Calculated properties

Calculations on HgIn2S4 (space group Fd-3m) with HSEsol yield a unit cell dimension a of 10.816 angstrom. In experiments on HgIn2S4 (Fd-3m), a = 10.812 Å (diffraction).